First-principles data

ordered In₀.₅Ga₀.₅N in #115 by DFT-PBEsol → elastic constant C33 219.9 GPa, elastic constant C44 105.0 GPa, Poisson's ratio (Hill average) 0.298, Vickers hardness (empirical estimate) 11.16 GPa, longitudinal speed of sound in a polycrystal 6.228 km/s, transverse speed of sound in a polycrystal 3.340 km/s
ordered Sc₀.₅Al₀.₅N in #123 by DFT (LDA) → elastic constant C33 434.2 GPa, elastic constant C44 207.3 GPa
ordered Zn₀.₂Hg₀.₈S in #119 by DFT-r2SCAN → elastic constant C33 77.90 GPa, elastic constant C44 24.74 GPa, Poisson's ratio (Hill average) 0.373, longitudinal speed of sound in a polycrystal 3.502 km/s, transverse speed of sound in a polycrystal 1.577 km/s, elastic Debye temperature 182.0 K
4H-silicon in #194 by DFT (LDA) → elastic constant C33 212.4 GPa, elastic constant C44 54.18 GPa, Poisson's ratio (Hill average) 0.226, Vickers hardness (empirical estimate) 9.830 GPa, longitudinal speed of sound in a polycrystal 8.775 km/s, transverse speed of sound in a polycrystal 5.224 km/s; vs measured: Si (Fd-3m): Poisson's ratio = 0.23 (substrate), Vickers hardness = 12 GPa, longitudinal speed of sound = 8430 m/s, transverse speed of sound = 5.84 km/s
Sr4Al2TaNbO12 in I4/mmm by DFT-PBE → elastic constant C33 259.8 GPa, elastic constant C44 107.4 GPa
Li₂CdSiSe₄ in #82 by DFT-r2SCAN → elastic constant C33 49.92 GPa, elastic constant C44 22.97 GPa
KLaSn₂O₆ in #123 by DFT-PBE → elastic constant C33 271.4 GPa, elastic constant C44 75.02 GPa, Poisson's ratio (Hill average) 0.256, longitudinal speed of sound in a polycrystal 6.408 km/s, transverse speed of sound in a polycrystal 3.669 km/s, elastic Debye temperature 505.3 K
Sn₃CGe₂ in #119 by DFT (LDA) → elastic constant C33 106.5 GPa, elastic constant C44 45.15 GPa
BeCdSeTe in P3m1 by DFT-PBEsol → elastic constant C33 122.8 GPa, elastic constant C44 19.30 GPa, Poisson's ratio (Hill average) 0.309, longitudinal speed of sound in a polycrystal 3.974 km/s, transverse speed of sound in a polycrystal 2.088 km/s, elastic Debye temperature 237.8 K
NbSeTe in #187 by PBE+D3(BJ) → elastic constant C33 74.60 GPa, elastic constant C44 10.75 GPa
ordered Cd₀.₅Hg₀.₅Te in #156 by r²SCAN+D3(BJ) → elastic constant C33 73.24 GPa, elastic constant C44 11.09 GPa, Poisson's ratio (Hill average) 0.356, longitudinal speed of sound in a polycrystal 2.975 km/s, transverse speed of sound in a polycrystal 1.407 km/s, elastic Debye temperature 144.5 K
Ga₃PAs₂ in #156 by DFT-PBE → elastic constant C33 139.8 GPa, elastic constant C44 39.00 GPa
LaYGa₂O₆ in #123, lattice parameters set to LaYAl₂O₆ values by DFT-PBE → elastic constant C33 452.2 GPa, elastic constant C44 116.6 GPa
TeMoO6 in P4mm by DFT-PBE → elastic constant C33 316.4 GPa, elastic constant C44 60.69 GPa, Poisson's ratio (Hill average) 0.235, longitudinal speed of sound in a polycrystal 7.914 km/s, transverse speed of sound in a polycrystal 4.657 km/s, elastic Debye temperature 637.0 K
2H-silicon carbide in #186, initially wurtzite by GFN1-xTB (tight binding) → elastic constant C33 469.4 GPa, elastic constant C44 107.4 GPa, energy relative to the P63mc structure 19.63 meV/atom, Poisson's ratio (Hill average) 0.231, Vickers hardness (empirical estimate) 20.07 GPa, longitudinal speed of sound in a polycrystal 11.37 km/s; vs measured: SiC (6H, 15R and 3C mixture): Poisson's ratio = 0.165 (ceramic, hot-pressed, mixed polytypes); SiC (phase not stated): Knoop hardness = 2480 kgf/mm² (nominal value), longitudinal speed of sound = 11.4 km/s (ceramic, sintered, high density plate, ultrasound)
t-tellurium by r²SCAN+rVV10 → elastic constant C33 71.89 GPa, elastic constant C44 32.53 GPa, Poisson's ratio (Hill average) 0.224, longitudinal speed of sound in a polycrystal 2.706 km/s, transverse speed of sound in a polycrystal 1.613 km/s, elastic Debye temperature 163.6 K; vs measured: C33 = 71.7 GPa (single crystal), C44 = 31.3 GPa (single crystal, 295 K, sound velocity), Poisson's ratio = 0.33 (hexagonal), longitudinal speed of sound = 2610 m/s, transverse speed of sound = 1.41 km/s (polycrystal, 98% dense, ultrasonic pulse-echo), Debye temperature = 152 K (calorimetric, handbook value)
MgIn₂As₂ in #166 by DFT-PBE → elastic constant C33 95.35 GPa, elastic constant C44 17.77 GPa
Sc2Al2As3N in I4/mmm by DFT-PBEsol → elastic constant C33 206.2 GPa, elastic constant C44 45.46 GPa
PdPtTe2 in P-3m1 by DFT-PBEsol → elastic constant C33 183.6 GPa, elastic constant C44 18.81 GPa, Poisson's ratio (Hill average) 0.415, longitudinal speed of sound in a polycrystal 3.776 km/s, transverse speed of sound in a polycrystal 1.438 km/s, elastic Debye temperature 175.4 K
C₃Si in #115 by DFT-PBEsol → elastic constant C33 680.9 GPa, elastic constant C44 309.0 GPa, Poisson's ratio (Hill average) 0.150, Vickers hardness (empirical estimate) 39.87 GPa, longitudinal speed of sound in a polycrystal 13.84 km/s, transverse speed of sound in a polycrystal 8.879 km/s
wurtzite zinc oxide by PBE+D3(BJ) → elastic constant C33 222.1 GPa, elastic constant C44 33.42 GPa, Poisson's ratio (Hill average) 0.366, longitudinal speed of sound in a polycrystal 5.800 km/s, transverse speed of sound in a polycrystal 2.666 km/s, elastic Debye temperature 388.5 K; vs measured: C33 = 218 GPa (zincite, single crystal, 298 K), C44 = 42.5 GPa (at room temperature, on a single crystal), Poisson's ratio = 0.35, longitudinal speed of sound = 6350 m/s, transverse speed of sound = 2945 m/s (wurtzite), Debye temperature = 416 K (wurtzite, calorimetric, low-temperature limit)
tungsten diselenide in #194, lattice parameters set to WS₂ values by r²SCAN+rVV10 → elastic constant C33 153.1 GPa, elastic constant C44 44.19 GPa, Poisson's ratio (Hill average) 0.234; vs measured: WSe2 (2H, P63/mmc): C33 = 52.1 GPa (few layers, 300 K, Raman spectroscopy with linear chain analysis), C44 = 18.6 GPa (few layers, 300 K, Raman spectroscopy with linear chain analysis)
Y₂AlN₃ in #186 by DFT-PBEsol → elastic constant C33 144.6 GPa, elastic constant C44 53.29 GPa
1T-zirconium diselenide, lattice parameters set to SnSe₂ values by PBE+D3(BJ) → elastic constant C33 39.65 GPa, elastic constant C44 13.59 GPa, Poisson's ratio (Hill average) 0.183